CaSbO2I (Cmcm) / r²SCAN shifted to the HSE06 gap / long-wavelength refractive index 2.19 / ε∞ 4.78 / n(589 nm) 2.27 / long-wavelength birefringence 0.095 / birefringence value (Δn) at λ = 589 nm 0.109 / Abbe number 20
orthorhombic Cs5SbS4F2 (Amm2) / r²SCAN+rVV10 / formation enthalpy -1.66 eV atom⁻¹
HfCu4Zn5 (P4/mmm) / r2SCAN / per-atom electron population of the occupied Hf(5d) states 3.6 / centroid of the occupied Hf 5d PDOS (EF = 0) -1.87 eV / per-atom electron population of the occupied Cu(3d) states 9.8 / centroid of the occupied Cu 3d PDOS (EF = 0) -3.37 eV / per-atom electron population of the occupied Zn(3d) states 10 / centroid of the occupied Zn 3d PDOS (EF = 0) -7.61 eV
orthorhombic Sn3B3O7F (Pna21) / r²SCAN shifted to the HSE06 gap / threshold energy for direct absorption of 1 per micrometer 4.20 eV / calculated absorption onset relative to the band gap 0.15 eV / threshold energy for direct absorption of 10 per micrometer 4.47 eV / optical absorption coefficient for vertical transitions at a wavelength of 589 nm 0.00 per μm / theoretical maximum power conversion efficiency of a 0.5 μm thick solar cell from direct absorption 0.0 %
monoclinic Co3Ni4Rh (C2/m) / r2SCAN / main component Vzz of the EFG tensor at Rh 2.74 ×10²¹ V/m² / Rh-site field-gradient asymmetry parameter 0.05
cubic Fr2NaAcI6 (Fm-3m) / r²SCAN+rVV10 / minimum Na–I interatomic distance 3.06 Å / minimum Ac–I interatomic distance 3.21 Å / minimum Fr–I interatomic distance 4.43 Å
hexagonal Ba3Sc2TeO9 (P63mc) / r²SCAN + SOC / spin splitting ΔEVB 0.00 meV / spin-orbit-induced spin splitting in the conduction band 0.00 meV
triclinic Sr3FeNb2O9 (P-1) / r²SCAN+U shifted to the HSE06 gap / calculated absorption onset relative to the band gap 0.41 eV / threshold energy for direct absorption of 10 per micrometer 4.37 eV / optical absorption coefficient for vertical transitions at a wavelength of 589 nm 2.1 per μm / theoretical maximum power conversion efficiency of a 0.5 μm thick solar cell from direct absorption 18.3 %
rutile NiF2 (P42/mnm) / r²SCAN+U / elastic constant C11 146 GPa / elastic constant C12 117 GPa / elastic constant C13 94.9 GPa / elastic constant C33 221 GPa / elastic constant C44 45.6 GPa / elastic constant C66 103 GPa [observed: C11 145 GPa (300 K, ultrasonic pulse superposition), C12 110.4 GPa (300 K, ultrasonic pulse superposition), C13 90.9 GPa (300 K, ultrasonic pulse superposition), C33 220.8 GPa (300 K, ultrasonic pulse superposition), C44 46.5 GPa (300 K, ultrasonic pulse superposition), C66 99.4 GPa (300 K, ultrasonic pulse superposition)]
orthorhombic Ag2BiGeSe4 (Pmn21) / r²SCAN+rVV10 / mean Bader charge on silver atoms 0.32 e / mean Bader charge on bismuth atoms 0.84 e / mean Bader charge on germanium atoms 0.92 e / mean Bader charge on selenium atoms -0.60 e
Ba2Ni2In3 (C2/m) / r2SCAN / Drude plasma energy ħΩ_p 3.03 eV / RMS Fermi velocity 3.86 ×10⁵ m/s / product of resistivity and mean free path 22.9 ×10⁻¹⁶ Ω m² / lowest Drude plasma frequency 2.49 eV / max. plasma freq. 3.58 eV / best-axis ρλ 17.6 ×10⁻¹⁶ Ω m²
Na3Al2As3 (Cmcm) / r2SCAN / effective mass of electrons 0.51 m_0